DFT results

Al6As5Sb [P3m1] (+0.5% biaxial strain in the (0001) plane) was studied in PW91, where its theoretical smallest direct gap equals 0.633 eV.
LaScGaN3 [I4mm] (on the lattice of YScGaN3) was studied in PBE, where its theoretical smallest direct gap equals 0.311 eV.
K6OBr4 [R-3c] was studied in HSE06@PBE, where its theoretical smallest direct gap equals 3.247 eV.
Ge4SSe2Te [Pm] (+1.12% shear strain between [100] and [010]) was studied in LDA, where its theoretical smallest direct gap equals 0.620 eV.
Sc3Al2N5 [Immm] (+4.5% shear strain between [100] and [001]) was studied in LDA, where its theoretical smallest direct gap equals 1.001 eV.
BaCaZr2O6 [Cmmm] was studied in GW (G0W0@PBE), where its theoretical smallest direct gap equals 4.829 eV.
Within HSE06@PBE, MgSn5O6 [P4mm] is found to have a theoretical smallest direct gap of 2.131 eV.
rock-salt LiCl [Fm-3m] (+3% biaxial strain in the (111) plane) was studied in HSE06, where its theoretical smallest direct gap equals 7.384 eV. In the lab, unstrained LiCl (NaCl structure, Fm-3m) shows a band gap of 9.4 eV.
ZrSn3Se8 [P-3m1] (+1.5% biaxial strain in the (0001) plane) was studied in rVV10, where its theoretical smallest direct gap equals 0.413 eV.
Within HSE06@PBE, W4S5Se3 [Cm] (Cm order with 35% unlike pairs) is found to have a theoretical smallest direct gap of 1.700 eV.
YAlO3 [R-3c] was studied in PBE0, where its theoretical smallest direct gap equals 7.627 eV.
A two-dimensional structure of InI was studied in WC, where its theoretical smallest direct gap equals 2.075 eV.
spinel CdAl2Se4 was studied in HSE06@PBE, where its theoretical smallest direct gap equals 2.165 eV. Measurements on CdAl2Se4 (I-4) find a band gap of 3.08 eV (13 K, optical energy gap).
Mg2PBr [P3m1] was studied in HSE06@PBE, where its theoretical smallest direct gap equals 2.618 eV.
Within HSE06, Zn2SSe [P3m1] (+1% biaxial strain in the (0001) plane) is found to have a theoretical smallest direct gap of 2.526 eV.
GeZrO3 [P4mm] was studied in HSE06@PBE, where its theoretical smallest direct gap equals 3.560 eV.
corundum-type Ga2O3 was studied in HSE03, where its theoretical smallest direct gap equals 4.921 eV. Experimentally, it has a smallest direct gap of 5.3 eV (α (corundum)).
In2AlGaO6 [R3] (at 9 GPa) was studied in HSE06@PBE, where its theoretical smallest direct gap equals 4.073 eV.
Y6ScInN8 [P2/m] (+1% biaxial strain in the (001) plane) was studied in PBE+rVV10L, where its theoretical smallest direct gap equals 0.471 eV.
Within HSE06@PBE, cubic WO3 is found to have a theoretical smallest direct gap of 3.181 eV. Experiment gives WO3 (P21/c) a smallest direct gap of 3.5 eV (direct optical gap, photoelectrochemical).
ZrPtS4 [P2/m] (-4.5% uniaxial strain along [010]) was studied in PBE0@PBE, where its theoretical smallest direct gap equals 2.284 eV.
LaScO3 [I4/mcm] was studied in HSE06, where its theoretical smallest direct gap equals 4.705 eV. In the lab, LaScO3 (Pnma) shows a band gap of 6.0 eV (onset of optical conductivity).
Within rev-vdW-DF2, Mg4GeSiO8 [P3m1] is found to have a theoretical smallest direct gap of 3.999 eV.
HfZrO4 [Pc] was studied in GW (G0W0@PBEsol), where its theoretical smallest direct gap equals 5.957 eV.
Within PBE0@PBE, SrPbHf2O6 [Pmm2] is found to have a theoretical smallest direct gap of 5.489 eV.
Within HSE06@PBE, rutile-type CaBr2 (+2% uniaxial strain along [110], other dimensions held) is found to have a theoretical smallest direct gap of 5.768 eV.
Within HSEsol, Pb4SnS5 [I4/mmm] (on the lattice of Pb4SnSe5) is found to have a theoretical smallest direct gap of 0.641 eV.
Within r²SCAN, GaAlPSb [R3m] (+2% biaxial strain in the (0001) plane) is found to have a theoretical smallest direct gap of 0.614 eV.
Ca3SO6 [P21/m] (on the lattice of Pb3SO6) was studied in rev-vdW-DF2, where its theoretical smallest direct gap equals 2.195 eV.
HfGeSi2O8 [Immm] was studied in HSE03, where its theoretical smallest direct gap equals 4.203 eV.
Pb2SnTiO6 [P4mm] was studied in PBE, where its theoretical smallest direct gap equals 2.147 eV.
GaAl2As3 [P3m1] was studied in HSE06@PBE, where its theoretical smallest direct gap equals 1.912 eV.